Computed values

Na5CuSb2 in R-3m; GW (G0W0 from PBE); theoretical band gap E_g: 0.85 eV
MgLiVO4 in Cmcm, at 5 GPa; HSE06; theoretical band gap E_g: 5.17 eV; vs expt.: MgLiVO4 (Cmcm) at ambient pressure: band gap = 3.43 eV (powder, UV-Vis diffuse reflectance)
BaAu2SiSe2Te2 in C2; HSE12s; theoretical band gap E_g: 1.52 eV
Sr3La4O9 in R3; PBEsol; theoretical band gap E_g: 3.02 eV
Nb₃HfCN₃ in Amm2, no. 38; TM; theoretical band gap E_g: 0.00 eV
CuRuBaGe₂ in I4̄m2, no. 119; HSE06; theoretical band gap E_g: 0.00 eV
Zn₃MgHg₂S₄Se₂ in Pm, no. 6; r2SCANh; theoretical band gap E_g: 1.18 eV
Cd₄Mg₂TeSSe₄ in C2/m, no. 12; mBEEF; theoretical band gap E_g: 0.00 eV
Cs2KInBr4 in P2/m, at 1.5 GPa; HISS; theoretical band gap E_g: 3.79 eV
TeSe₂ in C2, no. 5; HSE06+D3; theoretical band gap E_g: 1.63 eV
Mo7Ir in Pm-3, on the lattice of Ta7Ir; OFR2; theoretical band gap E_g: 0.00 eV
trigonal selenium, (0001)-plane biaxial strain: +4.5%; HLE16; theoretical band gap E_g: 1.53 eV; vs expt.: unstrained Se (hexagonal, P3121): band gap = 1.75 eV (approximate value, optical)